PBE0 run on ScGaBi2S6 (Pm) finished: VRH shear modulus G = 17.37 GPa, VRH Young's modulus = 44.40 GPa, max. Γ phonon freq. (computed cell) = 363.8 cm-1, enthalpy of mixing ΔH_mix from the P21/m end members ScBiS3 and GaBiS3 = 23.13 meV atom⁻¹, Hill-averaged Poisson ratio = 0.278, polycrystalline longitudinal elastic wave velocity vl = 3.443 km/s
SCAN0 run on ZnAl2O4 spinel (Fd-3m), under biaxial strain of -1% in the (110) plane finished: calculated minimum vertical band gap = 7.175 eV
PET-OMAD-S (machine-learned potential) run on Sn7Si (R3m) finished: minimum optical phonon frequency ω_min at the Γ point (imaginary modes negative) = 26.02 cm-1
DFT (r2SCAN) run on Zr3Mo (Immm) (remark: without LO-TO splitting) finished: top zone-centre optical mode = 191 cm-1
HISS run on La2PtGa3 (Imm2) finished: calculated energy band gap = 0.00 eV
hybrid DFT (HSE06) run on LiAgTa2O6 (R3) finished: calculated minimum vertical band gap = 3.880 eV
DFT (r2SCAN) run on La2Ni2SiP (P-6m2) (remark: doubtful) finished: c-axis Drude plasma frequency = 0.646 eV
DFT (r2SCAN) run on Cu4Si2Te5S (Cm) finished: heat of formation = -0.14 eV atom⁻¹
DFT (PBEsol) run on CsAlTe2 (C2/c) finished: hole effective mass (harmonic mean over directions) = 0.774 m0, VRH shear modulus G = 5.93 GPa, VRH Young's modulus = 15.21 GPa, max. Γ phonon freq. (computed cell) = 353.3 cm-1, Hill-averaged Poisson ratio = 0.283, polycrystalline longitudinal elastic wave velocity vl = 2.120 km/s
hybrid DFT (HSE06) run on TiAl2Si (I-4m2), on the lattice of ZrAl2Si finished: electronic DOS in a window of about ±0.2 eV centered on the Fermi energy = 0.177 states/eV per atom, ⟨vF⟩ = 3.267 10⁵ m/s
r2SCAN-L run on ScTi2B6 (P6/mmm) finished: electronic DOS in a window of about ±0.2 eV centered on the Fermi energy = 0.194 states/eV per atom
DFT (r2SCAN) run on Cs3KAu2AsP (Pm) finished: minimum optical phonon frequency ω_min at the Γ point (imaginary modes negative) = 33.18 cm-1
SevenNet-l3i5 (machine-learned potential) run on Ba4AsBiO (I4mm) finished: max. Γ phonon freq. (computed cell) = 215.4 cm-1
DFT (PBEsol) run on BeZn3Te4 (I-42m), under biaxial strain of -2% in the (001) plane finished: strain-induced change in total energy = 5.193 meV atom⁻¹, half-trace of the in-plane stress tensor (compression negative) = -1.620 GPa
r2SCAN+D3(BJ) run on Al2IClBr4 (P1) (remark: without LO-TO splitting) finished: top zone-centre optical mode = 382 cm-1
DFT (PBEsol) run on K2Sb2STe2Se (P1) finished: mean atomic volume = 34.3 Å3/atom
DFT (PBEsol) run on CsO (Cmce), +2.25% uniaxial strain along [010], other dimensions held finished: minimum optical phonon frequency ω_min at the Γ point (imaginary modes negative) = 33.19 cm-1, one-third of the trace of the high-frequency dielectric tensor = 3.353, direction-averaged n(0) = 1.831
DFT (r2SCAN) run on Cu2ZnGeTe4 (I-4) finished: mean atomic volume = 27.2 Å3/atom
hybrid DFT (HSE06) run on BiNbO4 (Cmc21), +2.25% uniaxial strain along [010], other dimensions held finished: calculated energy band gap = 3.69 eV [measured: unstrained BiNbO4 (phase not stated): band gap 2.6 eV]
DFT (PBEsol) run on 27R-SiC, +3% strain applied along the [1-100] axis finished: mean atomic volume = 10.6 Å3/atom [measured: unstrained SiC (27-layer polytype, R3m): volume 10.34 Å³/atom (diffraction)]
r2SCAN+D3(BJ) run on Ti2S3Se (P-3m1) finished: ρ = 3.791 g/cm^3, average nearest-neighbour interatomic distance = 2.438 angstrom, length of lattice vector a = 6.862 angstrom, lattice constant c = 5.819 angstrom, Ti-site bond length averaged over the 6 nearest neighbours = 2.448 angstrom
DFT (PBEsol) run on Ba4SrAu2S7O (Cm) finished: VRH shear modulus G = 13.45 GPa, VRH Young's modulus = 36.51 GPa, max. Γ phonon freq. (computed cell) = 471.6 cm-1, enthalpy of mixing ΔH_mix from the I4/mmm end members Ba4SrAu2O8 and Ba4SrAu2S8 = 30.58 meV atom⁻¹, Hill-averaged Poisson ratio = 0.357, polycrystalline longitudinal elastic wave velocity vl = 3.305 km/s
DFT (r2SCAN) run on monoclinic Ga2O3, under biaxial strain of +1.5% in the (010) plane finished: strain-induced change in total energy = 5.449 meV atom⁻¹, half-trace of the in-plane stress tensor (compression negative) = 5.535 GPa
DFT (PBEsol) run on TiNiB (Cmcm) finished: bulk resistivity at room temperature = 16.1 μΩ·cm
DFT (PBEsol) run on HfSi2GeO8 (Cmm2) finished: hole effective mass (harmonic mean over directions) = 1.706 m0, VRH shear modulus G = 143.9 GPa, VRH Young's modulus = 361.6 GPa, Hill-averaged Poisson ratio = 0.257, polycrystalline longitudinal elastic wave velocity vl = 8.269 km/s
DFT (r2SCAN) run on La2InFeO6 (R-3) (remark: not the ground state) finished: mean atomic volume = 13.1 Å3/atom
DFT (r2SCAN) run on Na2MgZrSe4 (P2/m) finished: shortest Se–X distance (X in the first shell) = 2.688 angstrom, distance from Se to its farthest first-shell neighbor = 3.017 angstrom
DFT (PBEsol) run on ZrNiB4 (Cmmm) finished: bulk resistivity at room temperature = 23.9 μΩ·cm
PBEsol+DMFT run on CaPd2P2 (P4/mmm) finished: calculated energy band gap = 0.00 eV [measured: CaPd2P2 (ThCr2Si2 type, I4/mmm): band gap 0 eV (a metal, no gap)]
DFT (PBEsol) run on BaSrAl4 (Imm2) finished: mean atomic volume = 25.3 Å3/atom
DFT (PBEsol) run on VNbMoP3 (R3), +1.6% biaxial strain in the (0001) plane, other dimensions held finished: electronic DOS in a window of about ±0.2 eV centered on the Fermi energy = 0.501 states/eV per atom, strain-induced change in total energy = 8.812 meV atom⁻¹, half-trace of the in-plane stress tensor (compression negative) = 6.044 GPa
DFT (PBEsol) run on AgInGeTeS3 (P1) (remark: doubtful) finished: hole effective mass (harmonic mean over directions) = 0.966 m0